Computed values

Task: estimate the DFT (r2SCAN) result for tetragonal EuRu2As2 (I4/mmm, no. 139).
Answer: theoretical band gap 0.00 eV

Task: estimate the DFT (PBE) result for ScTi2VZn2 (P4/mmm).
Answer: net moment 0.00 μB per atom

Task: estimate the r2SCAN+U result for HgFeOF2 (I4122).
Answer: largest atomic moment 4.00 μB, magnetisation 0.00 T and lead of parallel spins over the best other order -128 meV per magnetic atom

Task: estimate the r2SCAN+rVV10 result for Ba2PbSn2S5 (P-1).
Answer: theoretical least direct gap 1.54 eV

Q: What does DFT (r2SCAN) give for orthorhombic Ti6MoIr (Pmmn, no. 59)?
A: The density is 7.39 g/cm³, the cohesive energy is 5.46 eV/atom and the states at Fermi level is 1.16 per eV per atom.

Task: estimate the DFT (r2SCAN) result for rhombohedral Ti2Fe3Sb2 (R3m, no. 160).
Answer: density 7.89 g/cm³, energy above competing phases 101 meV/atom, cohesive energy 4.29 eV/atom and states at Fermi level 0.20 per eV per atom

Task: estimate the DFT (r2SCAN) result for C15 YPt2.
Answer: volume 18.6 Å³ per atom
When YPt2 (Fd-3m) is measured, the volume is 18.34 Å³/atom (diffraction).

Q: What does G₀W₀@HSE06 give for monoclinic KNH2 (potassium amide) (P2_1/m, no. 11) (start: HSE06)?
A: The least direct gap by G0W0 from HSE06 is 5.45 eV and the excess of the least direct gap over the band gap by G0W0 from HSE06 is 0.00 eV.

Task: estimate the DFT (r2SCAN) result for monoclinic Li2PbO2 (C2/c, no. 15).
Answer: volume 11.9 Å³ per atom

Task: estimate the DFT (r2SCAN) result for hexagonal Sc2Mn3Ru (P6_3/mmc, no. 194).
Answer: volume 16.3 Å³ per atom

Task: estimate the r2SCAN+D4 result for CdGeP2 (Pna21) (gap: HSE06, wavelength: 589, thickness: 500).
Answer: theoretical Kane energy of the transition across the least direct gap 3.99 eV

Task: estimate the DFT (r2SCAN) result for Ca5Ir2N6 (I4/mmm).
Answer: theoretical band gap 0.00 eV

Q: What does DFT (PBE) give for monoclinic Nb3B8 (C2/m, no. 12)?
A: The bulk modulus is 253 GPa.

Q: What does r2SCAN+U give for trigonal Mn2O3 (manganese sesquioxide) (P-31c, no. 163)?
A: The density is 5.07 g/cm³ and the energy above competing phases is 39 meV/atom.
In experiments on Mn2O3 (Ia-3), the density is 4.81 g/cm³ (given as specific gravity).

Q: What does hybrid DFT (HSE06) give for beta-lithium arsenate?
A: The energy of formation is -2.00 eV per atom.
Experimentally, Li3AsO4 (Pmn21) has a formation enthalpy of -1702.4 kJ/mol (298.15 K).

Q: What does hybrid DFT (HSE06) give for orthorhombic Cs2Se3 (Cmc2_1, no. 36)?
A: The theoretical least direct gap is 1.76 eV.